tetragonal Ca2CdN2 [I4/mmm, tetragonal]
functional: r²SCAN
bulk modulus: 83 GPa

tetragonal VW2O6 [P42/mnm, tetragonal]
functional: r²SCAN
bulk modulus: 267 GPa

triclinic Mn6Ga29 [P-1, triclinic]
functional: r²SCAN
bulk modulus: 77 GPa

tetragonal Hf4TaRu5 [P4/mmm, tetragonal]
functional: r²SCAN
bulk modulus: 219 GPa

orthorhombic Y2Ir3Ge5 [Ibam, orthorhombic]
functional: r²SCAN
bulk modulus: 153 GPa

tetragonal RbCdBi [P4/nmm, tetragonal]
functional: r²SCAN+rVV10
bulk modulus: 22 GPa

D022-Mn3Ge
functional: r²SCAN
bulk modulus: 87 GPa
measured: Mn3Ge (hexagonal kagome, antiferromagnetic, P63/mmc): bulk modulus 65.9 GPa (single crystal, 300 K, resonant ultrasound spectroscopy)

orthorhombic Ca3CuSi2 [Pnma, orthorhombic]
functional: r²SCAN+rVV10
bulk modulus: 48 GPa

monoclinic AgRuF7 [P21/c, monoclinic]
functional: r²SCAN+rVV10
bulk modulus: 25 GPa

triclinic Ag24RuSb7O32 [P1, triclinic]
functional: r²SCAN
bulk modulus: 95 GPa

hexagonal Sc4Sb3Te [P63/mmc, hexagonal]
functional: r²SCAN+rVV10
bulk modulus: 72 GPa

Ag2HgGeTe2S2 [P1]
functional: r²SCAN
bulk modulus: 42 GPa

tetragonal Pr2ZnAl [P4/mmm, tetragonal]
functional: r²SCAN
bulk modulus: 53 GPa

monoclinic CaGe3S4 [Pm, monoclinic]
functional: r²SCAN+rVV10
bulk modulus: 46 GPa

Fe2Ni3 [P4/mmm]
functional: r²SCAN
bulk modulus: 202 GPa

rhombohedral Sc4As3S [R-3m, rhombohedral]
functional: r²SCAN
bulk modulus: 93 GPa